With r²SCAN+rVV10, we obtain for CdInGaTe4 [I-4] (remark: without LO-TO splitting) a maximum zone-center phonon frequency (no LO-TO splitting) of 214 cm⁻¹. With r2SCAN, we obtain for NdTaO4 [P2_1/c] (temperature: 300) a largest eigenvalue of κ_lat (r2SCAN, phonon BTE, T = 300 K) of 3.96 W/m·K, a direction-averaged phonon thermal conductivity of the isotopically pure crystal at 300 K from the Boltzmann transport equation with r2SCAN of 3.06 W/m·K, a relative weight of four-phonon processes in the scattering of heat-conducting phonons at 300 K (r2SCAN Boltzmann transport) of 11 % and a phonon mean-free-path at a normalised accumulated thermal conductivity of 0.5 at 300 K (Peierls–Boltzmann equation, r²SCAN) of 9.7 nm. Calculations on florenskyite (TiFeP) with r2SCAN yield an E_f of -1.0 eV/atom. With r2SCAN, we obtain for KBaNbO4 [I4mm] an E_f of -2.9 eV/atom. Calculations on SrLa2H4O2 [I4/mmm] with r2SCAN yield a V/N of 16 Å^3/atom. With r2SCAN, we obtain for TiNbCN [R3m] a crystal density of 6.65 g cm⁻³, an atomisation energy per atom of 7.11 eV/atom and a density of states at the Fermi energy of 0.385 per eV per atom. Calculations on Li2CuSn2 [I41/amd] with PBEsol yield a phonon-limited resistivity along the most conductive direction at 300 K of 10.75 μΩ·cm, an electrical resistivity anisotropy ratio (max/min) of 1.18, a ρ_ph(77 K) from Ziman's resistivity formula of 1.77 μΩ·cm, a phonon-limited temperature coefficient of resistivity α (300 K) of 0.37 % per K, a Drude relaxation time at 300 K of 15.8 fs and an unscreened plasma energy ħω_p calculated with the PBEsol functional of 5.22 eV. With r2SCAN, we obtain for YAl2Si2 [P-3m1] an E_f of -0.4 eV/atom. Calculations on TeO2 [P2_1/c] (temperature: 300, bands: hse06, carriers: holes, doping: 19) with phonons at Γ and the response to a field (r²SCAN) yield a static permittivity entered in the AMSET transport calculation of 15.7 and an effective PO phonon energy ħω_PO of 49 meV. With optB86b-vdW, we obtain for 4Hb-TaS2 a V/N of 19 Å^3/atom. As measured, TaS2 (Fmm2) has a volume of 35.06 Å³/atom (diffraction). Calculations on Nb5Pd4As4 [I4/m] with r2SCAN yield an E_f of -0.6 eV/atom. Calculations on Sc4Se4S [I4/m] with r2SCAN yield a spin polarization of the current (negative for minority spin) of 0.0 %.